Computed values

SrMgCu2Zn2 intermetallic (P-3m1, No. 164)
functional: r²SCAN
cell volume per atom: 19.3 Å³/atom

Ga2Te2Se (Cm)
functional: PET-OMAD-S+D3(BJ) (machine-learned potential)
frequency of the highest optical mode at Γ in the computed cell: 259.0 cm⁻¹

In3AlP4 (indium aluminum phosphide) (R3m, No. 160)
functional: PET-MAD-S 1.6 (machine-learned potential)
remark: without LO-TO splitting
highest optical phonon frequency at Γ: 436 cm⁻¹

moganite (SiO2) (C2/c), +1% biaxial strain in the (010) plane
functional: PBEsol+D3
calculated min. direct gap: 5.991 eV
observed: unstrained SiO2 (P42/mnm): optical gap = 8.75 eV (single crystal, 290 K, optical absorption threshold)

ScTiV2P2 (scandium titanium vanadium phosphide) (I4mm, No. 107), in the unit cell of ScZrV2P2
functional: PBEsol
remark: without LO-TO splitting
highest optical phonon frequency at Γ: 363 cm⁻¹

Ta2NbHfN4 (tantalum niobium hafnium nitride) (Pmm2, No. 25)
functional: r2SCAN+SOC
formation energy: -1.35 eV atom⁻¹

β-molybdenum digermanide (I4/mmm, No. 139)
functional: r²SCAN
cell volume per atom: 15.0 Å³/atom
observed: MoGe2 (Pnma): volume = 15.65 Å³/atom (diffraction)

silicon phosphide (P-3m1, No. 164), -0.5% isotropic strain within the (0001) plane
functional: r2SCAN50
calculated electronic band gap: 3.08 eV
observed: unstrained SiP (Cmc21): band gap = 1.71 eV

CaTi2O4 (Cmcm)
functional: LDA
remark: doubtful: it includes the strain energy of another functional's geometry
formation energy: -3.42 eV atom⁻¹

InGa3PAs3 (R3m, No. 160), uniaxial strain ε = +3% along [1-100]
functional: GFN1-xTB (tight binding)
cell volume per atom: 24.2 Å³/atom

Ti4C2GeSn (P-6m2, No. 187)
functional: SevenNet-l3i5 (machine-learned potential)
Hill shear modulus: 63.48 GPa
Young's modulus E in the Hill approximation: 164.0 GPa
C11: 231.1 GPa
C12: 91.89 GPa
C13: 80.14 GPa
C33: 216.2 GPa

Sn4Se3Te (R-3m), +1.5% biaxial strain in the (0001) plane, other dimensions held
functional: PET-OMat-S (machine-learned potential)
remark: without LO-TO splitting
highest optical phonon frequency at Γ: 149 cm⁻¹